When scandium bismuth iron oxide (ScBiFe2O6) (R3, rhombohedral) is calculated with PET-OMat-S (machine-learned potential), the lowest zone-centre optic mode frequency (negative when imaginary) is 120.8 1/cm.
When InAlSb2 (I-42d) (+3% biaxial strain in the (001) plane, other dimensions held) is calculated with PET-MAD-S 1.6+D3(BJ) (machine-learned potential) (remark: without LO-TO splitting), the highest optical phonon frequency at Γ is 291 1/cm.
When platinum tungsten oxide (PtWO4) (P2/c, monoclinic) is calculated with PBE, the D(E) averaged from about 0.4 eV below to about 0.4 eV above EF is 0.396 states/eV per atom.
We ran RPBE on magnesium zinc oxide (MgZnO2) (I4_1/amd, tetragonal) (-0.5% uniaxial strain along [100]) and found that its theoretical min. direct gap is 3.269 eV. Experiment gives MgZnO2 (alloy, P63mc) a band gap of 4.5 eV (film).
When Ti4CAs (I-4m2, tetragonal) is calculated with PBEsol, the formation energy is -0.26 eV/atom.
We ran PBEsol on NaAsF6 (Fm-3m, cubic) (on the lattice of NaSbF6) and found that its Poisson's ratio (Voigt–Reuss–Hill average) is 0.256, its longitudinal acoustic velocity (polycrystalline average) is 2.625 km s⁻¹, its isotropic aggregate VS is 1.504 km s⁻¹ and its Debye temperature from elastic wave velocities is 187.3 K.
We ran PET-OMat-S (machine-learned potential) on Sn4S5Se3 (Cm, monoclinic) and found that its volume is 25.6 Å3/atom.
We ran PBEsol on hafnium zirconium oxide (HfZrO4) (Cmmm, orthorhombic) and found that its mass per unit volume is 7.332 g cm⁻³, its nearest-neighbor distance averaged over all atoms is 2.087 angstrom, its a is 6.839 angstrom, its unit-cell parameter b is 6.854 angstrom, its unit-cell parameter c is 3.225 angstrom and its shortest interatomic distance involving Zr is 2.094 angstrom.
We ran GFN1-xTB (tight binding) on GaAl2P2As (Cm) (+3% biaxial strain in the (001) plane, other dimensions held) and found that its energy relative to the unstrained structure is 18.63 meV per atom and its average in-plane stress (tensile positive) is 4.223 GPa.
When gallium aluminum oxide (GaAlO3) (I4/mcm, tetragonal) is calculated with PBEsol, the formation energy is -2.12 eV/atom.
When lanthanum yttrium aluminum oxide (LaYAl2O6) (I-42m, tetragonal) (-3.6% uniaxial strain along [100]) is calculated with HSE06@PBE, the theoretical energy gap is 5.18 eV.
When GeScSbSe4 (I-4m2) is calculated with MACE-MPA-0 (machine-learned potential), the volume is 25.3 Å3/atom.
When Pt8GeSi7 (Pm, monoclinic) is calculated with SevenNet-l3i5 (machine-learned potential), the lowest zone-centre optic mode frequency (negative when imaginary) is -40.77 1/cm.
When strontium tin titanium oxide (Sr2SnTiO6) (I4/m, tetragonal) is calculated with MACE-MPA-0+D3(BJ) (machine-learned potential), the volume is 12.7 Å3/atom.
We ran PBE+D3(BJ) on beryllium bromide (BeBr2) (Ibam, orthorhombic) (+1.5% uniaxial strain along [001]) and found that its a is 5.506 angstrom, its unit-cell parameter b is 10.36 angstrom, its unit-cell parameter c is 5.581 angstrom, its mass per unit volume is 3.523 g cm⁻³, its nearest-neighbor distance averaged over all atoms is 2.193 angstrom and its minimum first-shell distance around Br is 2.193 angstrom. Experimentally, BeBr2 (Ibam) has a = 5.569, b = 10.405, c = 5.543 Å (diffraction, on the paper's own axes). Experimentally, unstrained BeBr2 (orthorhombic, Ibam) has a density of 3.465 g/cm³ (298 K).
When a sheet of GaSe is calculated with PW91 (remark: doubtful), the hole eff. mass (directional harmonic avg.) is 3.688 m₀.
When wurtzite ZnTe (P6_3mc, hexagonal) (-1% uniaxial strain along [0001]) is calculated with PET-OMat-S+D3(BJ) (machine-learned potential), the volume is 28.1 Å3/atom. In experiments on unstrained ZnTe (P63mc), the volume is 27.59 Å³/atom (diffraction).
When K2Ag2SeTe (P4mm) is calculated with mBJ, the theoretical min. direct gap is 1.958 eV.
When MgSnSTe (P4/mmm) (at 4 GPa) is calculated with PBE, the volume is 24.5 Å3/atom.
We ran PBE on ScInSi2O7 (C2, monoclinic) (+2.25% shear strain between [010] and [001]) and found that its me* is 0.54 m₀.
When calcium strontium tin oxide (CaSrSn2O6) (P4/mmm, tetragonal) is calculated with PBEsol, the formation energy is -2.21 eV/atom.
We ran MACE-MPA-0 (machine-learned potential) on the Ag-Au-Sn compound AgAuSn (I4mm, tetragonal) (remark: without LO-TO splitting) and found that its highest optical phonon frequency at Γ is 131 1/cm.
When niobium tantalum molybdenum phosphide (Nb2TaMoP4) (P-6m2, hexagonal) is calculated with MACE-MPA-0 (machine-learned potential), the formation energy is -0.88 eV/atom.
We ran r²SCAN on tin germanide (SnGe3) (P-6m2, hexagonal) (+2% biaxial strain in the (0001) plane) and found that its energy relative to the unstrained structure is 8.176 meV per atom and its average in-plane stress (tensile positive) is 2.678 GPa.